First-principles data

formula & symmetry & theory & remark & atomic volume [A^3/atom] & experimental value \\
\hline
CsKPH & P3m1 & DFT-HSE06 & - & 33.1 & - \\
Cu$_2$HgSiTe$_3$S & Cm & DFT-PBEsol & - & 25.0 & - \\
Mg2CdY3Cu3 & Amm2 & DFT-PBEsol & - & 20.4 & - \\
TaFe & Pm-3m & EAM (force field) & - & 13.8 & - \\
Ti$_2$PtSe$_6$ & P$\bar{3}$1m & rev-vdW-DF2 & - & 22.0 & - \\
TaMoCo$_5$Al & Amm2 & SevenNet-l3i5 (machine-learned potential) & - & 12.3 & - \\
Rb$_2$AsOF$_5$ & I4mm & DFT-PBEsol & - & 17.4 & - \\
Sc$_4$RuPd$_2$Zn & C2/m & DFT-PBEsol & - & 17.2 & - \\
InGaTe$_3$ & P2$_1$/c & r²SCAN+rVV10 & - & 33.6 & - \\
CoInSn & P4/mbm & r²SCAN+rVV10 & - & 18.2 & - \\
SrMgAg & P4/nmm & DFT-r2SCAN & - & 28.5 & - \\
IrCo$_4$Al$_5$ & P4/mmm & PET-OMat-S (machine-learned potential) & - & 12.1 & - \\
CaPdO$_3$ & P6$_3$22 & DFT (LDA) & - & 13.0 & - \\
Ti$_4$Fe$_3$Ir & P4/mmm & DFT-r2SCAN & doubtful & 13.6 & - \\
Pt$_4$Co$_3$NiGa$_4$ & P$\bar{1}$ & DFT-r2SCAN & - & 13.5 & - \\
Ga$_3$Al$_3$Sb$_2$PAs$_3$ & Cm & DFT-HSE06 & - & 24.3 & - \\
Hg$_2$GeSiP$_4$ & I$\bar{4}$ & BEEF-vdW & - & 22.7 & - \\
LaLuO$_3$ & R$\bar{3}$ & DFT-HSE06 & - & 15.6 & - \\
Rb3TlLa2In2O8 & C2/m & MACE-MPA-0 (machine-learned potential) & - & 18.2 & - \\
TaSnSSe$_3$ & Pm & rVV10 & - & 25.5 & - \\
Ag2CuAl2 & Imm2 & PET-OMat-S (machine-learned potential) & doubtful: it relaxed to a cell whose proportions differ from the given one's by over 8% & 15.8 & - \\
Mn$_9$Si$_2$Ge & P$\bar{3}$m1 & DFT-r2SCAN & - & 12.9 & - \\
MgZnHg$_4$Se$_6$ & Cm & DFT-PBEsol & - & 27.3 & - \\
CoB & Pnma & PET-OMat-S (machine-learned potential) & - & 7.8 & volume = 7.86 Å³/atom (diffraction) \\
La$_3$SiC$_2$O$_9$F$_3$ & Amm2 & SevenNet-l3i5 (machine-learned potential) & - & 13.3 & - \\
Ag$_2$Cu$_7$ & P$\bar{3}$1m & EAM (force field) & - & 13.4 & - \\
NdCoAsO & P4/nmm & PET-OMat-S (machine-learned potential) & - & 16.5 & - \\
ZrCuGa & F$\bar{4}$3m & DFT-PBEsol & - & 17.2 & - \\
CaPtIn6 & P4/mmm & PET-OMat-S (machine-learned potential) & - & 26.3 & - \\
La4PSe2S & I4/mmm & DFT-r2SCAN & - & 27.6 & - \\
O1-NiO$_2$ & P$\bar{3}$m1 & r²SCAN+rVV10 & - & 9.6 & - \\
TaNb$_3$W$_4$ & I4mm & MS0 & - & 16.5 & - \\